Calculated properties

compound, space group, system, lab value, functional, remark, static dielectric constant
tetragonal CsMgNaSe2, "I-4m2, #119", -, -, PBEsol, -, 10.6
tetragonal Ga2LiNaS4, "I-4, #82", -, -, PBEsol, -, 8.0
delafossite AlCuO2, "R-3m, #166", -, "static permittivity = 9.3 (single crystal, in the basal plane, infrared reflectance and fringe fit)", PBEsol, -, 9.6
hexagonal CdOSrTe, "P6_3mc, #186", -, -, r2SCAN, -, 11.7
tetragonal ordered ZnS0.75Se0.25, "P-4m2, #115", under an applied pressure of 16 GPa, -, r2SCAN, -, 7.5
KAgF6, R-3m, at 6 GPa, -, r2SCAN+D4, -, 4.7
monoclinic CuLaS3Sn, "P2_1/m, #11", -, -, PBEsol, -, 24.7
MgLa2HfO6, C2/m, -, -, PBEsol, -, 37.8
monoclinic O7Ti2Tl2, "C2/m, #12", -, -, PBEsol, -, 17.1
Ba3RaF8, Pm-3m, -, -, PBEsol, -, 8.5
Ba2BiSbO2Te3, Cm, -, -, r2SCAN, doubtful, 62.7
cubic AlF6Y, "Fm-3m, #225", fixed YGaF6 cell, -, PBEsol, -, 6.0
triclinic BrCl2GaRb, "P1, #1", -, -, r2SCAN, -, 5.3
Al2WO6, P-31m, -, -, PBEsol, -, 24.1
rhombohedral B2InLuO6, "R-3, #148", -, -, PBEsol, -, 11.4
RbKPdBr3Cl, Pm, -, -, PBEsol, doubtful, 5.5
monoclinic Mg3S2Se2Te2Zn3, "Cm, #8", -, -, PBEsol, doubtful, 9.3
AgZn2AlSO3, Cm, -, -, r2SCAN+D4, -, 9.5
tetragonal AgAsLi2S4, "I-42m, #121", "biaxial ε∥ = +4.5%, (100) plane", -, r2SCAN, -, 7.9
tetragonal Na2O4Te, "I-42m, #121", -, -, r2SCAN+D3(BJ)-ATM, -, 4.2
cubic H6Rb3Rh, "Fm-3m, #225", uniaxial strain ∥ [110]: -0.8%, -, r2SCAN, -, 7.4
monoclinic O7Sc2Si2, "P2_1/c, #14", -, -, r2SCAN, -, 10.4
tetragonal ordered Mg0.5Cd0.5Se, "P-4m2, #115", "+1.5% (100) biaxial strain, out-of-plane dimension fixed", -, PBEsol, doubtful, 9.2
trigonal F3FrK2, "P-3m1, #164", uniaxial strain ∥ [0001]: -1.2%, -, PBEsol, -, 8.1